DFT results

With PBEsol, we obtain for Cu4Cs4Te3Se [Cm, No. 8] a lowest optical-branch frequency at the BZ center (negative for an imaginary mode) of 13.79 1/cm, a mean electronic dielectric constant ε∞ of 4.878 and an isotropically averaged refractive index n(λ → ∞) of 2.209. Calculations on LiSbS [P2_1/m, No. 11] with r²SCAN+rVV10 yield a formation energy from the elements of -0.87 eV atom⁻¹. Calculations on RhAuF4 [Cmmm, No. 65] with rVV10 yield a volume per atom of 15.6 Å3/atom. With PET-MAD-S 1.6 (machine-learned potential), we obtain for Zn2AgZr3 [P4/mmm, No. 123] ((001)-plane biaxial strain: +1.6%, cell clamped out of plane) a lowest optical-branch frequency at the BZ center (negative for an imaginary mode) of 78.44 1/cm. Calculations on SrMgGa2Al [I-4m2] with PBEsol+D3(BJ) yield a formation energy from the elements of -0.41 eV atom⁻¹. With HSE06, we obtain for magnesium germanium nitride [R-3m, No. 166] (biaxial ε∥ = +1.5%, (10-10) plane) a calculated band gap of 3.48 eV. Measurements on MgGeN2 (Pna21) find a band gap of 4.28 eV (film, optical transmittance). Calculations on InCoFeV [F-43m, No. 216] with r²SCAN (remark: not the ground state; doubtful) yield a lowest optical-branch frequency at the BZ center (negative for an imaginary mode) of 163.6 1/cm. With PET-OMAD-S (machine-learned potential), we obtain for Ba2SbBr [R-3m, No. 166] a Hill-averaged shear modulus GH of 13.61 GPa, a VRH Young's modulus of 33.92 GPa, an elastic constant C11 of 41.48 GPa, an elastic constant C12 of 14.62 GPa, an elastic constant C13 of 14.90 GPa and an elastic constant C33 of 30.31 GPa. Calculations on C2H3AgClN [P2_1/m, No. 11] (under 6 GPa pressure) with optB88-vdW yield a calculated band gap of 2.80 eV. Calculations on ZrTaB4 [P6/mmm, No. 191] with LAK yield a volume per atom of 9.8 Å3/atom. Calculations on Ta3ZrTi2N6 [P4/mmm] with HSE06 yield a formation energy from the elements of -1.38 eV atom⁻¹. With PBEsol, we obtain for Ta2NbV3Mn6 [Cmmm] (+3% biaxial strain in the (010) plane, other dimensions held) (remark: without LO-TO splitting) a top zone-centre optical mode of 313 1/cm. With HSE06, we obtain for Sc4AsP2Te [Cmmm] a lowest optical-branch frequency at the BZ center (negative for an imaginary mode) of 106.2 1/cm. With PBEsol, we obtain for AgRu3NbTi [Amm2, No. 38] a N(E) within ~0.2 eV of EF of 0.607 states/eV per atom, a Hill-averaged shear modulus GH of 78.84 GPa, a VRH Young's modulus of 212.7 GPa, a νH of 0.349, a longitudinal wave speed cL in a polycrystal of 5.728 km s⁻¹ and a transverse sound velocity vt of the polycrystalline aggregate of 2.760 km s⁻¹. With DD-r²SCANH, we obtain for SnHfLaNaO6 [R3, No. 146] a calculated band gap of 7.17 eV. Calculations on CN [Pnnm, No. 58] (uniaxial strain ε = -0.5% along [010]) with HSE06 yield a lowest optical-branch frequency at the BZ center (negative for an imaginary mode) of 296.4 1/cm. Calculations on RuLaGe [P4/nmm, No. 129] with HSE06 yield a N(E) within ~0.4 eV of EF of 0.580 states/eV per atom. With MS1, we obtain for Au2Ti [I4/mmm, No. 139] (uniaxial strain ε = +2.4% along [100]) a volume per atom of 16.5 Å3/atom. Measurements on unstrained Au2Ti (I4/mmm) find a volume of 16.74 Å³/atom (diffraction). Calculations on YMn2Ga2C [P4/mmm] (-2% uniaxial strain along [100]) with HSE06 yield a volume per atom of 15.2 Å3/atom. Calculations on La3As2P [P-3m1, No. 164] with MACE-MPA-0 (machine-learned potential) yield a formation energy from the elements of -1.58 eV atom⁻¹. With HSE06, we obtain for Ga5P2As3 [Cm] (at 6 GPa) a lowest optical-branch frequency at the BZ center (negative for an imaginary mode) of 72.29 1/cm. Calculations on Ga2InP3 [C222, No. 21] with HSE06 yield a calculated smallest valence-to-conduction band gap at the same k-point of 2.006 eV. With optB88-vdW, we obtain for SnPd [Cmcm, No. 63] (remark: doubtful: it includes the strain energy of another functional's geometry) a formation energy from the elements of -0.41 eV atom⁻¹. Calculations on Ti2Hf [P-62m, No. 189] (using the HfZr2 cell parameters) with r²SCAN yield a mean nearest-neighbour distance of 3.112 Å and a mean distance d_avg of the 12 nearest atoms from the Ti site of 3.192 Å.